Compound; Space group; System; experiment; Theory; Volume [Å³ per atom]
orthorhombic SiSe2; -; -0.5% biaxial strain in the (100) plane; unstrained SiSe2 (Ibam): volume = 28.28 Å³/atom (diffraction); r2SCAN+D3(BJ); 27.8
SnSi2Ge3; P3m1; -; -; MACE-MPA-0 (machine-learned potential); 24.2
FeSc3Y3Sb2; Amm2; -; -; vdW-DF-C09; 23.5
Sr2ZrSnO6; P4/mmm; -; -; DFT (PBE); 14.4